Simulation summary

Crystal, Symmetry, Case, Method, Result, experiment
La2NiIn5Ga5, I-4m2, -, DFT (PBE), lattice parameter along the a axis 4.611 Å; lattice parameter c 29.14 Å; density 6.749 g/cc; mean distance to the closest neighbouring atom 2.775 Å; shortest Ni–X distance (X in the first shell) 2.621 Å; first-shell Ni bond distance (max.) 2.622 Å, -
Cu1 Ga1 S1 Se1, "Pmm2, orthorhombic", (001) plane strained biaxially by +2%, DFT (PBE), volume 21.4 A^3/atom, -
MgHf2O5, Cmcm, -, SevenNet-l3i5 (machine-learned potential), formation energy -3.33 eV atom⁻¹, -
La1 Lu1 O3, "P3m1, trigonal", -, HSE03, calculated direct band gap 5.691 eV, "La1 Lu1 O3 (Pnma): optical gap = 5.6 eV (at an unstated temperature, on a single crystal)"
La1 Lu1 Mg1 O4, "I4mm, tetragonal", at p = 1.5 GPa, DFT (PBEsol), me* 0.53 m_e, -
Cr1 N3 Ta2, "P-62m, hexagonal", at p = 6 GPa, PET-OMat-S (machine-learned potential), volume 10.6 A^3/atom, -
Pt1 Rh1 Ta6, "P4/mmm, tetragonal", -, PET-MAD-S 1.6 (machine-learned potential), single-crystal elastic constant C11 165.7 GPa; single-crystal elastic constant C12 268.2 GPa; single-crystal elastic constant C13 153.4 GPa; single-crystal elastic constant C33 237.3 GPa; single-crystal elastic constant C44 45.55 GPa, -
In1 N1 P1 Tl1, "R3m, rhombohedral", at p = 1.5 GPa, r2SCAN+SOC, total DOS at the Fermi energy 0.155 states/eV per atom, -